| Formula | Space group | experimental value | Method | V/N [Å³ per atom] |
|---|---|---|---|---|
| Cu2In2STeSe2 | C2 | - | PET-MAD-S 1.6 (machine-learned potential) | 25.0 |
| Sc2CS | P3m1 | - | MACE-MPA-0 (machine-learned potential) | 19.2 |
| orthorhombic MoW₂Si₆ | C222 | - | r2SCAN+D3(BJ) | 13.1 |
| InP | P4/nmm | InP (F-43m): volume = 25.27 Å³/atom (diffraction) | PBE+D3(BJ) | 21.2 |